With vdW-DF2, we obtain for MgCoO₂ in R-3m (at 2 GPa) an electronic density of states at the Fermi level N(E_F) of 0.710 states/eV per atom, a mean Fermi speed of 1.218 10⁵ m/s, an electron spin polarization in an energy window around E_F of -100 % and a maximum spin magnetic moment on a single atom of 2.566 μ_B. Calculations on WP (tungsten phosphide) in F-43m with r2SCAN yield a mass per unit volume of 9.098 g/cc, an average nearest-neighbor distance ⟨d_NN⟩ of 2.335 Å, an a-axis length of 5.393 Å and a minimum W–neighbor distance d_min of 2.335 Å. Measurements on WP (Pnma) find a density of 12.365 g/cm³ (X-ray). With MACE-MPA-0 (machine-learned potential), we obtain for IrNiSi in F-43m a frequency of the lowest Γ-point optical mode (negative values denote imaginary frequencies) of 126.3 cm^-1. With MACE-MPA-0 (machine-learned potential), we obtain for Na₂LiNbO₄ in P-6m2 a V/N of 13 Å³/atom. With PET-OMAD-S (machine-learned potential), we obtain for BaTe₂ (barium ditelluride) in I4/mcm (+2% biaxial strain in the (001) plane) a V/N of 38 Å³/atom. Calculations on ordered Hf₀.₂₅Zr₀.₇₅O₂ in Amm2 (-0.5% biaxial strain in the (010) plane) with r2SCAN yield a V/N of 11 Å³/atom. With PBE, we obtain for SnGeSb₂TeSe₄ in Cm a formation energy per atom of -0.2 eV atom⁻¹. Calculations on S (sulfur) in R-3m with PBE yield an average DOS within approximately ±0.2 eV of the Fermi level of 0.437 states/eV per atom and a mean Fermi speed of 15.02 10⁵ m/s. Calculations on TaNb₅N₆ in C2/m with PET-MAD-S 1.6 (machine-learned potential) yield a bulk modulus of 259 GPa. Calculations on β-tin (+1.5% biaxial strain in the (001) plane) with PBEsol yield a V/N of 27 Å³/atom. As measured, unstrained Sn (I41/amd) has a volume of 27.06 Å³/atom (298 K, diffraction). With LDA, we obtain for CdHgZnS3 in P3m1 a calculated minimum vertical band gap of 0.356 eV. With PBE, we obtain for ordered AlP₀.₅As₀.₅ in Cm a bulk modulus of 75 GPa. Calculations on ordered Hf₀.₅Zr₀.₅O₂ in P-4m2 (+4.5% shear strain between [001] and [110]) with PBE yield a calculated band gap of 4.4 eV. With PET-MAD-S 1.6 (machine-learned potential), we obtain for a 2D form of PbSe (lead selenide) an in-plane ⟨Y_2D⟩ of 41.08 N/m. Calculations on hexagonal magnesium diboride with r2SCAN yield an electronic density of states at the Fermi level N(E_F) of 0.221 states/eV per atom, a mean Fermi speed of 8.739 10⁵ m/s, a Voigt–Reuss–Hill shear modulus of 127.3 GPa, an E_Hill of 299.1 GPa, an elastic tensor component C11 of 449.9 GPa and an elastic tensor component C12 of 46.66 GPa. Experimentally, it has a shear modulus of 115.6 GPa (polycrystal, 295 K, resonant ultrasound spectroscopy) and a Young's modulus of 273.5 GPa (ceramic, resonant ultrasound spectroscopy). With MACE-MPA-0 (machine-learned potential), we obtain for Mn2SnTiO6 in R3 a frequency of the lowest Γ-point optical mode (negative values denote imaginary frequencies) of 136.9 cm^-1. Calculations on CoFe in Pm-3m with EAM (force field) yield a bulk modulus of 188 GPa. Experimentally, it has a bulk modulus of 188 GPa (300 K). With SevenNet-0 (machine-learned potential), we obtain for ordered Ge₀.₇₅Si₀.₂₅ in R-3m (+1% biaxial strain in the (0001) plane) a V/N of 23 Å³/atom. With PBE, we obtain for GaFeO₃ in Pm-3m a V/N of 10 Å³/atom. Calculations on a 2D form of PtSTe with PBEsol (remark: doubtful) yield a workfunction of 4.1 eV. With PBEsol, we obtain for Mn6SnGeC2 in P4/mmm (-3% biaxial strain in the (001) plane) a V/N of 10 Å³/atom. Calculations on HfPtS₄ in P2/m with r2SCAN yield a calculated minimum vertical band gap of 1.155 eV. With GFN1-xTB (tight binding), we obtain for ordered W₀.₅Mo₀.₅S₂ in P-6m2 (+2% uniaxial strain along [11-20]) (remark: doubtful: it relaxed to a cell whose proportions differ from the given one's by over 8%) a V/N of 18 Å³/atom. With PBE, we obtain for Ba4Hf3ZrO10S2 in P4mm (+2% biaxial strain in the (001) plane, other dimensions held) an average nearest-neighbor distance ⟨d_NN⟩ of 2.336 Å, a shortest Ba–neighbor distance in the first coordination shell of 2.947 Å and a maximum first-shell Ba–neighbour separation r_max of 3.052 Å.